NbNiSn (space group F4̄3m), at 1.5 GPa
functional: r2SCAN
mean atomic volume: 17.6 Å³ per atom

Cu₄SnPbTe₆ (space group Cm)
functional: HSEsol+SOC
mean atomic volume: 28.3 Å³ per atom

CdSnTe2 (space group R-3m), on the lattice of MgSnTe2
functional: r2SCAN
mean nearest-neighbour (NN) spacing: 3.070 angstrom
Cd-site bond length averaged over the 6 nearest neighbours: 3.045 angstrom

Pb2CaS3 (space group P-3m1)
functional: LDA
ΔHf: -1.18 eV per atom

NbCo₂Cu (space group Fm3̄m), +0.75% biaxial strain in the (001) plane
functional: PBEsol
mean atomic volume: 12.1 Å³ per atom

RbKCd₂Cl₄Br₂ (space group I4/mmm)
functional: PET-MAD-S 1.6 (machine-learned potential)
Debye temperature from elastic constants: 215.0 K

CaHgI₂ (space group R3̄m), +1.5% biaxial strain in the (11-20) plane
functional: HSE06
computed direct band gap: 4.160 eV

Mg₂RuGa₃ (space group R3̄m), -2% biaxial strain in the (0001) plane
functional: SevenNet-l3i5 (machine-learned potential)
mean atomic volume: 16.4 Å³ per atom

thortveitite (scandium disilicate), +3% biaxial strain in the (100) plane
functional: r2SCAN
average in-plane stress (tensile positive): 7.849 GPa

Ag2FeBr4 (space group Cmmm)
functional: r²SCAN-L
ΔHf: -0.60 eV per atom

Li₂RbPS₄ (space group I4̄2m)
functional: PBEsol
ΔHf: -0.99 eV per atom

Hg₅S₂SeTe₂ (space group R3m)
functional: PBEsol
remark: without LO-TO splitting
top zone-centre optical mode: 258 cm^-1

BaCaAs₂ (space group P6̄m2)
functional: r2SCAN
lowest zone-centre optic mode frequency (negative when imaginary): 99.62 cm^-1

Li₂Ca₄PNSe₂ (space group I4/mmm)
functional: vdW-DF
mean atomic volume: 22.8 Å³ per atom

rock-salt indium phosphide (space group Fm3̄m)
functional: M06-SX
mean atomic volume: 20.3 Å³ per atom
experiment: InP (F-43m): volume = 25.41 Å³/atom (diffraction)

K2WO4 (space group I-42m)
functional: HSE06
computed band gap: 5.93 eV